HISS run on Ba3NiRu2Ir3As6 (space group F222), +1.2% biaxial strain in the (100) plane finished: theoretical band gap = 0.0 eV
HISS run on L12 Fe₃Ga finished: theoretical band gap = 0.0 eV
LC-ωPBE run on hexagonal tungsten disulfide (space group P-6m2, #187), +1.5% biaxial strain in the (0001) plane finished: theoretical band gap = 5.4 eV [measured: WS2 (P-6m2): optical gap = 2.02 eV (film, 1 layer, photoluminescence band centre)]
r2SCAN+D3(BJ) run on ZrPt4S4Se6 (space group P3m1) (remark: doubtful: the gap is so narrow that the bands may be crossed or inverted) finished: theoretical band gap = 0.0 eV
HSE06 run on tetragonal Au₂Sn₃Pb intermetallic (space group P-4m2, #115) finished: theoretical band gap = 0.0 eV
HSE06 run on monoclinic ordered In₀.₅Ga₁.₅Se₂Te (space group Cm, #8) finished: theoretical band gap = 1.5 eV
r2SCAN run on orthorhombic SrGeSe₂ (space group Pmc2₁, #26), on the lattice of SrSnSe2 finished: theoretical band gap = 1.2 eV
SCAN run on YGe2 (space group P6/mmm), on the lattice of YSi2 finished: theoretical band gap = 0.0 eV [measured: unstrained YGe2 (Cc (tetragonal), I41/amd): band gap = 0 eV (a metal, no gap)]
HSE06+D3(BJ) run on SOBr2 (space group P21/m) finished: theoretical band gap = 3.4 eV
r2SCAN+rVV10 run on orthorhombic tungsten arsenide WAs (space group Pnma, #62) finished: theoretical band gap = 0.0 eV
LAK run on trigonal VWS₃Se (space group P3m1, #156) finished: theoretical band gap = 0.0 eV
HSE06 run on orthorhombic chromium ditelluride (space group Pnnm, #58), +0.5% biaxial strain in the (001) plane (remark: not the ground state) finished: theoretical band gap = 0.0 eV
vdW-DF2 run on monoclinic Sc₄InSeS₂ (space group P2/m, #10) finished: theoretical band gap = 0.0 eV
HISS run on CH6BF4N3 (space group R3m), at 3 GPa finished: theoretical band gap = 8.2 eV [measured: CH6BF4N3 (R3m) at ambient pressure: optical gap = 6.42 eV (UV transmission cut-off edge)]
SOGGA11-X run on cubic carbon disulfide (space group Pa-3, #205), +1.6% biaxial strain in the (001) plane finished: theoretical band gap = 6.1 eV
PBEsol run on Au3TeSe3Br (space group R3m) (remark: doubtful: it relaxed to a cell whose proportions differ from the given one's by over 8%) finished: theoretical band gap = 0.4 eV
HSE06 run on trigonal magnesium cadmium zinc sulfide MgCd₃Zn₂S₆ (space group P3m1, #156), -3% biaxial strain in the (11-20) plane, other dimensions held finished: theoretical band gap = 2.6 eV
HSE06 run on monoclinic rubidium lead hafnium selenide Rb₂PbHfSe₄ (space group P2/m, #10), on the lattice of K2PbHfSe4 finished: theoretical band gap = 1.1 eV
LDA run on D022 VPt₃, no spin finished: theoretical band gap = 0.0 eV
optB88-vdW run on H2CdF4 (space group C2/m), at 7.5 GPa finished: theoretical band gap = 4.8 eV
PBEsol run on Hf3Sc3Ru4Ir2 (space group P4/mmm) finished: theoretical band gap = 0.0 eV
HSE06 run on tetragonal MgAu₂SiTe₄ (space group I-42m, #121) finished: theoretical band gap = 0.7 eV
HSEsol run on triclinic Co₂NiIr₂Al₅ intermetallic (space group P-1, #2) finished: theoretical band gap = 0.0 eV
HSE06 run on hexagonal Hf₅Ga₄ intermetallic (space group P6₃/mcm, #193), on the lattice of Hf5Al4 finished: theoretical band gap = 0.0 eV
HSE03 run on tetragonal tantalum niobium selenide TaNbSe (space group I4mm, #107) finished: theoretical band gap = 0.0 eV
LDA (VWN) run on wurtzite cadmium sulphide, +2% biaxial strain in the (10-10) plane, other dimensions held finished: theoretical band gap = 0.8 eV [measured: unstrained CdS (P63mc): band gap = 2.45 eV (298 K)]
LDA run on monoclinic sodium antimony disulfide (space group C2/m, #12) finished: theoretical band gap = 0.4 eV [measured: NaSbS2 (C2/c): optical gap = 1.73 eV (at room temperature, by diffuse reflectance, on a powder)]
PBEsol run on hexagonal TaCu₃Al₂ intermetallic (space group P6₃/mmc, #194) finished: theoretical band gap = 0.0 eV
HSE06+D3 run on monoclinic TeAsI (space group P2₁/m, #11), +2.4% biaxial strain in the (100) plane finished: theoretical band gap = 1.3 eV
HSE06 run on cubic SrCu₃Ge₄O₁₂ (space group Im-3, #204) finished: theoretical band gap = 3.6 eV
r2SCAN+rVV10 run on trigonal Ge₂Al₂S₅ (space group P-3m1, #164) finished: theoretical band gap = 0.0 eV
AM05 run on orthorhombic tantalum titanium silicide Ta₅TiSi₈ (space group Amm2, #38) finished: theoretical band gap = 0.0 eV